Ga4I7 in R-3m, rhombohedral | r2SCAN meta-GGA | atomic volume 40.7 A^3/atom
AgCdCu in Imma, orthorhombic, uniaxial [001] strain of +0.75% | GGA-PBEsol | calculated band gap Eg 0.00 eV
IrRh2Al3 in Cmmm | GGA-PBE | mean density of states in a window of roughly ±0.2 eV centred on EF 0.303 states/eV per atom | free-carrier plasma energy averaged over all directions 4.550 eV | mean ρ0 × λ over crystal directions 18.33 10⁻¹⁶ Ω m²
Al2As2In2NSb in Pmm2, orthorhombic | GGA-PBE | crystallographic density Dx 5.015 g/cm3 | mean nearest-neighbour distance 2.351 Å | a 3.956 Å | cell length b 8.344 Å | cell parameter along the c axis 5.709 Å | mean N-site bond distance (CN = 4) 2.192 Å
SnSi7 in P-43m, +1% biaxial strain in the (001) plane | HSE06 hybrid DFT | calculated band gap Eg 0.71 eV
C2MoTa in P4/mmm, tetragonal, constrained to the ZrTaC2 lattice | SevenNet-0 (machine-learned potential) | VRH shear modulus G 36.13 GPa | Young's modulus E in the Hill approximation 102.2 GPa | C11 260.0 GPa | C12 191.2 GPa | C13 167.4 GPa | C33 229.1 GPa
ordered Sn0.5Si0.25Ge0.25O2 in Imm2, orthorhombic | r2SCAN meta-GGA | conduction-band effective mass 0.27 m0
N3Sc2Y in C2/m, monoclinic | DFT-LDA | atomic volume 11.9 A^3/atom
ordered Ge0.4Si0.6 in R-3m, rhombohedral | optB88-vdW | calculated smallest valence-to-conduction band gap at the same k-point 0.883 eV
ordered Sc0.5Ga0.5N in P4/mmm, tetragonal | SevenNet-0 (machine-learned potential) | wavenumber of the lowest-lying optical phonon at the Brillouin zone centre (negative if imaginary) 131.9 cm⁻¹
O4SiTi in C2, monoclinic, uniaxial [001] strain of +3% | r2SCAN meta-GGA | a 9.118 Å | cell length b 5.262 Å | cell parameter along the c axis 9.326 Å | crystallographic density Dx 2.077 g/cm3 | mean nearest-neighbour distance 1.692 Å | shortest Si nearest-neighbour distance 1.610 Å
Hf2Pt2SSe7 in P3m1 | PBE+D3(BJ) | mean density of states in a window of roughly ±0.4 eV centred on EF 0.153 states/eV per atom
NTe3Y3 in P-62m, hexagonal | PET-OMat-S (machine-learned potential) | VRH shear modulus G 22.21 GPa | Young's modulus E in the Hill approximation 57.65 GPa | C11 85.30 GPa | C12 28.16 GPa | C13 23.75 GPa | C33 107.2 GPa
In2AlAs3 in Imm2 | r2SCAN meta-GGA | crystallographic density Dx 5.043 g/cm3 | mean nearest-neighbour distance 2.517 Å | a 4.211 Å | cell length b 12.63 Å | cell parameter along the c axis 5.959 Å | mean As-site bond distance (CN = 4) 2.582 Å
Ag2Mg in Cmcm, orthorhombic | PW91 | mean density of states in a window of roughly ±0.2 eV centred on EF 0.324 states/eV per atom
Y2CdSe4 in P3m1, P3m1 order with 75% unlike pairs | MACE-MPA-0+D3(BJ) (machine-learned potential) | energy relative to the P-6m2 ordering 33.41 meV atom⁻¹
ordered Na0.5Li0.5LaTi2O6 in P1, triclinic | GGA-PBEsol | atomic volume 11.4 A^3/atom
ilmenite-type CaO3Sn, external pressure of 3 GPa | HSE06@PBE | calculated band gap Eg 4.85 eV; vs experiment: CaO3Sn (R-3) at ambient pressure: band gap = 4.4 eV (powder, optical absorption)
low quartz (O2Si) | GGA-PBE | wavenumber of the lowest-lying optical phonon at the Brillouin zone centre (negative if imaginary) 115.5 cm⁻¹ | ε∞ (isotropic average) 2.418 | long-wavelength index of refraction (isotropic average) 1.555 | linear birefringence (e-ray index minus o-ray index) 0.010; vs experiment: electronic permittivity = 2.4 (α-quartz), refractive index = 1.555 (quartz, average index), size of the birefringence = 0.009 (quartz, amethyst quartz)
AgInO2 in R-3m, rhombohedral, external pressure of 20 GPa | PET-OMAD-S (machine-learned potential) | atomic volume 11.6 A^3/atom
ordered Ta0.5Nb0.5C in Pmma, orthorhombic, constrained to the TaNbN2 lattice | GGA-PBEsol | bulk modulus K 392 GPa
CoAu2Cu in C2/m, +2% biaxial strain in the (100) plane | DFT-LDA | total magnetic moment per atom 0.41 μB per atom
CoCuSi4 in R-3m, rhombohedral, (0001) in-plane biaxial strain of +4.5% | PET-MAD-S 1.6 (machine-learned potential) | atomic volume 14.2 A^3/atom
AlAsGa2P2 in P3m1, trigonal | GGA-PBE | a 3.947 Å | cell parameter along the c axis 19.34 Å | crystallographic density Dx 3.859 g/cm3 | mean nearest-neighbour distance 2.399 Å | shortest Al nearest-neighbour distance 2.389 Å | first-shell Al bond distance (max.) 2.475 Å